DFT results

When TiSi3C4 (P-4m2) (+1% biaxial strain in the (001) plane) is calculated with HSEsol, the theoretical energy gap is 1.85 eV.

When löllingite-type ruthenium diarsenide is calculated with HSE06, the theoretical energy gap is 1.09 eV. Experimentally, it has a band gap of 0.69 eV (powder, temperature-dependent resistivity).

We ran LDA (VWN) on KMgBi (P4/nmm, tetragonal) and found that its theoretical energy gap is 0.39 eV. Measurements on it find a band gap of 0.02 eV (single crystal, 5.2 K, scanning tunnelling spectroscopy).

We ran PBE on cubic lithium bismuthide (Fm-3m, cubic) and found that its theoretical energy gap is 0.37 eV. As measured, it has a band gap of 0.7 eV (thermal gap).

We ran PBE on copper (+0.8% biaxial strain in the (001) plane) and found that its theoretical energy gap is 0.00 eV. Experimentally, unstrained Cu (Fm-3m) has a band gap of 0 eV (a metal, no gap).

We ran LAK on low quartz (silicon dioxide) (at 4 GPa) and found that its theoretical energy gap is 6.96 eV. When SiO2 (quartz, P3121) at ambient pressure is measured, the band gap is 9.0 eV (approximate).

We ran GW (G0W0@LDA) on rock-salt CaS (Fm-3m) and found that its theoretical energy gap is 4.11 eV. In the lab, it shows a band gap of 4.41 eV.

When fluorite-type SrCl2 (Fm-3m) is calculated with PBEsol, the theoretical energy gap is 5.23 eV. Measurements on it find a band gap of 7.5 eV.

We ran HSE06@PBE on Na2HgO2 (I4/mmm) and found that its theoretical energy gap is 3.09 eV.

We ran AM05 on wolframite indium tantalate (P2/c, monoclinic) (on the lattice of YTaO4) and found that its theoretical energy gap is 3.11 eV.

We ran HSE06 on Pb2CdS3 (P-3m1) and found that its theoretical energy gap is 1.22 eV.

When rubidium fluosilicate (Fm-3m, cubic) is calculated with r2SCAN, the theoretical energy gap is 8.32 eV.